Q: What does HSE06 give for marcasite-type iron diselenide [Pnnm, orthorhombic] (+3% (010) biaxial strain)?
A: The calculated band gap is 1.64 eV.
Experiment gives unstrained FeSe2 (orthorhombic, Pnnm) a band gap of 1.0 eV.

Q: What does rVV10 give for AgAl [I4_1/amd, tetragonal]?
A: The calculated band gap is 0.00 eV.

Q: What does LDA give for 2H-barium nickelate [P6_3/mmc, hexagonal] (+1.5% (10-10) biaxial strain)?
A: The calculated band gap is 0.99 eV.

Q: What does HISS give for InGaAsP [P-4m2, tetragonal] (uniaxial strain ∥ [001]: -1.5%)?
A: The calculated band gap is 1.72 eV.

Q: What does HSE06 give for ZrV2O4 [Imma]?
A: The calculated band gap is 2.63 eV.

Task: estimate the HISS result for In3GaP3Sb [R3m, rhombohedral].
Answer: calculated band gap 1.16 eV

Q: What does DD-PBE0 give for CdBr3 [C2, monoclinic]?
A: The calculated band gap is 4.44 eV.

Q: What does HSE06 give for Nb2W2RuC5 [P3m1]?
A: The calculated band gap is 0.00 eV.

Q: What does PBEsol+DMFT give for PtNi [R-3m, rhombohedral] (at the lattice parameters of CuNi)?
A: The calculated band gap is 0.00 eV.
Experimentally, unstrained Pt0.5Ni0.5 (alloy, disordered fcc, Fm-3m) has a band gap of 0 eV (a metal, no gap).

Task: estimate the r²SCAN result for PdCuSb2 [P-3m1, trigonal] (at the lattice parameters of PdAuSb2).
Answer: calculated band gap 0.00 eV

Task: estimate the HSEsol result for Ba5Ta4O15 [P-3m1] (+2% biaxial strain in the (0001) plane).
Answer: calculated band gap 4.31 eV
Experimentally, unstrained Ba5Ta4O15 (P-3m1) has a band gap of 4.5 eV (powder, diffuse reflectance).

Q: What does HSE06 give for HgMgSe2 [Pmc21] (+1.2% biaxial strain in the (001) plane)?
A: The calculated band gap is 1.56 eV.

Task: estimate the HSE06 result for Cs2TaNbO6 [Imm2, orthorhombic].
Answer: calculated band gap 5.44 eV

Q: What does r2SCAN50+SOC give for Ge4S3Se [I4/mmm]?
A: The calculated band gap is 1.23 eV.

Task: estimate the r²SCAN result for LaPtSb [F-43m, cubic] (at the lattice parameters of LaNiSb).
Answer: calculated band gap 0.85 eV

Q: What does LDA give for HgCd4STe4 [R3m, rhombohedral]?
A: The calculated band gap is 0.00 eV.

Task: estimate the PBEsol+DMFT result for nickel monosilicide [I4_1/amd, tetragonal].
Answer: calculated band gap 0.00 eV
Measurements on NiSi (Pnma) find a band gap of 0 eV (metallic, no gap).

Q: What does PBEsol+D3 give for GaAlN2 [P4/nmm, tetragonal]?
A: The calculated band gap is 1.89 eV.

Q: What does HSE06 give for InGaS2Se [Cm, monoclinic]?
A: The calculated band gap is 1.33 eV.

Task: estimate the WC result for PdNiSi2 [P4/mmm] (on the lattice of PdNiGa2).
Answer: calculated band gap 0.00 eV

Q: What does vdW-DF3-opt2 give for SiC2N4 [Pn-3m, cubic]?
A: The calculated band gap is 3.91 eV.

Q: What does OFR2 give for MnWV4 [F-43m, cubic]?
A: The calculated band gap is 0.00 eV.

Q: What does HSE12s give for BaCu2In [Pmma, orthorhombic]?
A: The calculated band gap is 0.00 eV.

Task: estimate the MS2 result for Tl2CdZnF6 [P4/mmm, tetragonal] (under 4 GPa pressure).
Answer: calculated band gap 3.59 eV